Computed values

When orthorhombic GaAs in Pnnm is calculated with r²SCAN+rVV10, the atomic volume is 23.4 Å^3/atom. In the lab, GaAs (F-43m) shows a volume of 22.59 Å³/atom (diffraction).
We ran r²SCAN+rVV10 on a hexagonal Hf3Te4(21-31) slab in P63/m and found that its vacuum work function is 3.80 eV.
When monoclinic Ti7O9N2 in C2/m is calculated with r2SCAN, the K0 is 202 GPa.
We ran HSE06 on tetragonal Ta2RuO6 in P42/mnm and found that its calculated band-gap energy is 2.20 eV.
When Sr2YN2 in P-3m1 is calculated with r2SCAN, the total magnetic moment per atom is 0.00 Bohr magnetons per atom.
We ran PBEsol on a tetragonal SnPdTi(221) slab in P-4m2 (remark: may be polar) and found that its γ_surf is 1.73 J/m2.
We ran r2SCAN on monoclinic NbP2 in C2/m and found that its theoretical density is 5.33 g cm⁻³, its energy above the lowest-energy combination of other phases is -26 meV atom⁻¹, its cohesive energy is 5.17 eV per atom and its DOS(EF) is 0.04 per eV per atom. In the lab, it shows a density of 5.392 g/cm³ (X-ray).
When rhombohedral Al3GaN4 in R3m (temperature: 300, grain: 20) is calculated with Boltzmann equation in PET-MAD, on a structure that the potential relaxed and DFT didn't, the relative coherence contribution to the lattice thermal conductivity at 300 K (BTE, machine-learned potential) is 0.00 %, the 4ph share of the total scattering rate of heat-carrying phonons at 300 K (phonon BTE with an ML potential) is 2.0 %, the phonon mean-free-path at a normalised accumulated thermal conductivity of 0.5 at 300 K (Peierls–Boltzmann equation, ML interatomic potential) is 157.1 nm, the MLIP lattice thermal conductivity in the a direction at 300 K from the phonon BTE is 166.69 W m-1 K-1, the b-axis lattice thermal conductivity at 300 K (machine-learned interatomic potential, phonon BTE) is 166.69 W m-1 K-1 and the phonon thermal conductivity along the c axis at 300 K from the BTE with an ML potential is 60.31 W m-1 K-1.
We ran r2SCAN on monoclinic Nb3Al6Ga5ZnO24 in Cm and found that its enthalpy of formation is -2.70 eV per atom.
We ran PBEsol against the same mixture relaxed again on Sc2Mg6N in P-3m1 (compare: mixture) and found that its formation energy with respect to competing phases (PBEsol) is 5 meV atom⁻¹.
We ran BSE on r²SCAN on orthorhombic SO2 in Aea2 and found that its X-ray linear dichroism (XLD) at the sulfur K edge is 0.87 Mb and its energy of the first S K-edge peak below the conduction band minimum (BSE) is 5.8 eV.
We ran r²SCAN+rVV10 on triclinic Sn7Bi4Te13 in P-1 and found that its total magnetic moment per atom is 0.00 Bohr magnetons per atom.